| crystal | symmetry | system | method | average volume per atom [Å³ per atom] | experiment |
|---|---|---|---|---|---|
| tetragonal perovskite PbTiO₃ | - | -1.5% uniaxial strain along [001] | DFT-PBEsol | 12.6 | unstrained PbTiO3 (P4mm): volume 12.63 Å³/atom (diffraction) |
| rock-salt CaSe | - | - | DFT (LDA) | 24.4 | - |
| rhombohedral ZnSnO₃ | R32, No. 155 | +1.2% biaxial strain in the (0001) plane | PET-OMAD-S (machine-learned potential) | 11.6 | - |
| pyrophanite (MnTiO₃) | R3̄, No. 148 | - | DFT-PBE | 11.0 | volume 10.89 Å³/atom (diffraction) |
| tetragonal La₂NiAlO₆ | P4/mmm, No. 123 | - | DFT-PBEsol | 10.8 | - |
| hexagonal CuSe | - | at 2.5 GPa | DFT-PBE | 20.1 | CuSe (P63/mmc) at ambient pressure: volume 19.31 Å³/atom (diffraction) |
| face-centered cubic Rh | - | - | GFN1-xTB (tight binding) | 14.2 | volume 13.75 Å³/atom (diffraction) |
| trigonal CdZnO₂ | P3m1, No. 156 | -2.4% biaxial strain in the (0001) plane | DFT-PBEsol | 13.5 | - |
| ZnTiO3 | Pna21 | +1.5% biaxial strain in the (001) plane | PET-OMat-S+D3(BJ) (machine-learned potential) | 10.3 | - |
| NaCuO2 | Cmcm | - | DFT-PBEsol | 13.1 | NaCuO2 (C2/m): volume 11.45 Å³/atom (diffraction) |
| cubic SrZrPt₄ | F4̄3m, No. 216 | -0.75% biaxial strain in the (110) plane | DFT-PBEsol | 18.0 | - |
| hexagonal SrGaSn | P6₃/mmc, No. 194 | - | MACE-MPA-0 (machine-learned potential) | 28.4 | volume 27.91 Å³/atom (diffraction) |
| tetragonal Sc₂In₂AlN₅ | I4mm, No. 107 | +1.6% uniaxial strain along [001] | PET-OMat-S (machine-learned potential) | 11.8 | - |
| orthorhombic GaAl₂P₃ | Imm2, No. 44 | - | DFT-PBE | 20.9 | - |
| tetragonal HfNbCN | P4/mmm, No. 123 | - | DFT-PBE | 11.5 | - |
| cubic LuNi₄Sn | F4̄3m, No. 216 | -1% biaxial strain in the (001) plane | DFT-PBEsol | 13.5 | unstrained LuNi4Sn (F-43m): volume 14.18 Å³/atom (diffraction) |